Computed values

Compound & Symmetry & Case & experimental value & Method & Remark & Result \\
\hline
Ta2Se3 & P21/m & -1.2% biaxial strain in the (100) plane & - & PBEsol & - & atomic volume 19.1 Å^3/atom \\
zinc-blende SiGe & - & ε_biax = +1.2% in the (110) plane & - & r²SCAN & - & E_strain 3.599 meV atom⁻¹; average in-plane normal stress (+ tensile, − compressive) 2.320 GPa \\
trigonal Zn5Hg3S5Se3 & P3m1, trigonal & ε_biax = -2.4% in the (0001) plane & - & r2SCAN+rVV10 & - & E_strain 9.169 meV atom⁻¹; average in-plane normal stress (+ tensile, − compressive) -2.736 GPa \\
tetragonal B5N2P2As & I-4m2, tetragonal & uniaxial strain ∥ [001]: -2% & - & r²SCAN & - & atomic volume 9.5 Å^3/atom \\
tetragonal Al2CS & P-4m2, tetragonal & at 4.5 GPa & - & PBEsol on HSE06 bands with spin–orbit coupling & - & directionally averaged electron mobility at 300 K 959.8 cm2/V·s; electron mobility perpendicular to the c axis at 300 K 954.2 cm2/V·s; c-axis electron mobility at 300 K 970.9 cm2/V·s; μh (300 K, directional average) 189.4 cm2/V·s; basal-plane hole mobility at 300 K 128.9 cm2/V·s; μh along c at 300 K 310.3 cm2/V·s \\
CdZn4S2Te3 & R3m & -1.6% biaxial strain in the (10-10) plane & - & Stillinger-Weber (force field) & without LO-TO splitting & maximum zone-center phonon frequency (no LO-TO splitting) 424 cm^-1 \\
tetragonal GaIn4As5 & I-4, tetragonal & at the lattice parameters of In4GaP5 & In0.8Ga0.2As (alloy, zinc blende, F-43m): band gap = 0.51 eV (film, 300 K, photoluminescence) & HSE06 & - & theoretical smallest direct gap 1.192 eV \\
monoclinic In2SbGaAlAs5 & Cm, monoclinic & uniaxial strain ∥ [001]: +4.5% & - & BEEF-vdW & - & atomic volume 28.6 Å^3/atom \\